vdW-DF-cx predicts that neutral Li at an interstitial site (Li$_{\mathrm{i}}$) in CuGaAl$_4$O$_8$ (copper gallium aluminum oxide) (No. 216) (28-atom cell) has an electronic density of states near the Fermi level (within about 0.4 eV) of 0.066 states/eV per atom.
DFT (LDA) predicts that Na$_2$SeO$_4$ (No. 70) has a density of 3.414 g cm⁻³, a nearest-neighbor distance averaged over all atoms of 1.831 Å, an a-axis lattice constant of 5.988 Å, a lattice parameter b of 9.909 Å, a c of 12.39 Å and a mean separation ⟨d⟩ between selenium and its 4 closest neighbors of 1.651 Å. Experiment gives it a density of 3213 kg/m³ (290 K) and a = 6.099, b = 10.163, c = 12.59 Å (diffraction, on the paper's own axes).